{"formula": "ScMnPt2", "sg": "I4/mmm, #139", "xc": "PBEsol+DMFT", "calculated band gap [eV]": 0.00}
{"formula": "tetragonal silicon disulfide", "xc": "evGW0@r2SCAN", "calculated band gap [eV]": 4.81}
{"formula": "SnGeSi6", "sg": "Pm", "xc": "HSE06", "calculated band gap [eV]": 0.45}
{"formula": "ScSbSe3", "sg": "P2_1/m, #11", "xc": "HSE06", "calculated band gap [eV]": 1.07}
{"formula": "Zn4Hf4Bi3Sb", "sg": "I4mm", "xc": "HSE06", "calculated band gap [eV]": 0.00}
{"formula": "CsNdS2", "sg": "P6_3/mmc, #194", "xc": "PBEsol+SOC", "calculated band gap [eV]": 0.00}
{"formula": "Sc2TiTe4", "sg": "Cmmm, #65", "case": "with the lattice vectors of Sc2HfTe4", "xc": "HSE06", "calculated band gap [eV]": 0.00}
{"formula": "BaTeI", "sg": "Immm, #71", "xc": "evGW0@PBEsol", "calculated band gap [eV]": 2.56}
{"formula": "germanium diphosphide (GeP2)", "sg": "Pa-3, #205", "xc": "LDA (VWN)", "calculated band gap [eV]": 0.00}
{"formula": "nitrogen (N)", "sg": "Cmcm, #63", "case": "under uniaxial strain of -1.5% in the [010] direction", "xc": "HSE06+D3", "calculated band gap [eV]": 9.50, "experiment": "N2 (Pa-3): optical gap 8.5 eV (film, 6 K, VUV absorption)"}
{"formula": "ordered Sc0.75Ga0.25N", "sg": "Pmmm, #47", "case": "+1.6% isotropic strain within the (010) plane", "xc": "PBEsol0", "calculated band gap [eV]": 2.17}
{"formula": "Sr2CoZnO2Se2", "sg": "P3m1, #156", "case": "under uniaxial strain of -0.5% in the [11-20] direction", "xc": "r²SCAN", "remark": "not the ground state", "calculated band gap [eV]": 1.03}
{"formula": "chalcopyrite cadmium germanium arsenide", "case": "shear strain of +1.2% between the [001] and [110] directions", "xc": "B1WC", "calculated band gap [eV]": 0.41, "experiment": "unstrained CdGeAs2 (I-42d): band gap 0.53 eV (0 K)"}
{"formula": "CaInSnH", "sg": "P3m1, #156", "xc": "HISS", "calculated band gap [eV]": 0.75}
{"formula": "magnesium oxide (MgO)", "sg": "R3m, #160", "xc": "HSEsol", "calculated band gap [eV]": 5.22, "experiment": "MgO (Fm-3m): band gap 7.83 eV"}
{"formula": "Ca6MgCd3Ga2", "sg": "I4mm", "xc": "r2SCAN+D3(BJ)", "calculated band gap [eV]": 0.00}
{"formula": "Cu2HgPbS4", "sg": "I-42m, #121", "case": "+2% isotropic strain within the (001) plane", "xc": "WC", "calculated band gap [eV]": 0.00}
{"formula": "Ta5Zr", "sg": "Cmmm", "case": "on the lattice of Ta5Nb", "xc": "rMS-RPBEl", "calculated band gap [eV]": 0.00}
{"formula": "ordered Mg0.75Zn0.25O", "sg": "P-6m2, #187", "case": "at 1.5 GPa", "xc": "HSE06", "calculated band gap [eV]": 4.18}
{"formula": "Au2Ni3", "sg": "I4/mmm, #139", "case": "at 3 GPa", "xc": "PBEsol+DMFT", "calculated band gap [eV]": 0.00}
{"formula": "zinc metaborate (ZnB2O4)", "sg": "C2/c, #15", "xc": "HSE06", "calculated band gap [eV]": 6.50}
{"formula": "cadmium gallate spinel", "xc": "r²SCAN", "calculated band gap [eV]": 2.35, "experiment": "band gap 3.5 eV (powder, diffuse reflectance)"}
{"formula": "HfTaN", "sg": "Cmmm, #65", "case": "with the lattice vectors of HfZrN", "xc": "optB86b-vdW", "calculated band gap [eV]": 0.00}
{"formula": "MnAu5", "sg": "P-62m, #189", "xc": "PBEsol", "calculated band gap [eV]": 0.00}